Formula  Symmetry  System  Theory  Remark  Result  lab value
orthorhombic RuHfGe  Pnma  -1% biaxial strain parallel to (100)  HSE  -  theoretical band-gap energy 0.00 eV  -
trigonal TiCe2O6  P-3m1  -  GGA-PBEsol  -  crystal density 6.620 g/cm3; ⟨d_NN⟩ 2.160 Å; a-axis lattice constant 3.757 Å; unit-cell edge length c 8.701 Å; mean Ti-site bond distance (CN = 8) 2.153 Å  -
SrCaSnPbTe4  P2/m  -  MVS  -  CBM effective mass 0.28 m0  -
orthorhombic Cu6TiY  Pmm2  -  r²SCAN+SOC  doubtful: it includes the strain energy of another functional's geometry  E_f -0.11 eV atom⁻¹  -
rhombohedral perovskite AlLaO3  -  -  DD-PBE0  -  theoretical direct gap E_g,dir 5.920 eV  band gap 5.6 eV (perovskite)
TaPt6Pb  Amm2  +1% biaxial strain in the (100) plane, other dimensions held  PET-MAD-S 1.6 (machine-learned potential)  -  elastic strain energy 3.834 meV per atom; average in-plane stress (tensile positive) 3.619 GPa  -
rhombohedral PbPdI6  R-3m  -0.75% biaxial strain parallel to (0001)  r²SCAN-L  -  volume per atom 42.5 Å3/atom  -
trigonal HgPdV2S4  P312  -  r²SCAN  -  crystal density 6.560 g/cm3; ⟨d_NN⟩ 2.347 Å; a-axis lattice constant 5.506 Å; unit-cell edge length c 15.53 Å; mean Hg-site bond distance (CN = 2) 2.545 Å  -
HgBe4SSe4  R3m  -  DD-r²SCANH  -  theoretical direct gap E_g,dir 1.801 eV  -
orthorhombic GaCuS2  Ima2  -  r²SCAN  -  volume per atom 18.7 Å3/atom  GaCuS2 (I-42d): volume 18.75 Å³/atom (diffraction)
cubic SnCoMnZr  F-43m  -  BEEF-vdW  -  B_0 160 GPa  -
monoclinic Nb9Ta2  C2/m  +4.5% strain along [001], no Poisson relaxation  r²SCAN  -  theoretical band-gap energy 0.00 eV  -
tetragonal CoRbF3  P4/mmm  cell parameters taken from KCoF3  HSE  -  total magnetic moment per atom 0.00 μ_B/atom  -
monoclinic Zn3Hg2MgCaS7  Cm  at 0.5 GPa  r²SCAN  -  theoretical band-gap energy 1.76 eV  -
trigonal SiP4Se7  P-3m1  -  r²SCAN+rVV10  -  crystal density 4.704 g/cm3; ⟨d_NN⟩ 2.565 Å; a-axis lattice constant 3.655 Å; unit-cell edge length c 21.51 Å; mean P-site bond distance (CN = 6) 2.614 Å  -
Ba2AuN  R3m  -  HSE  -  theoretical band-gap energy 1.38 eV  -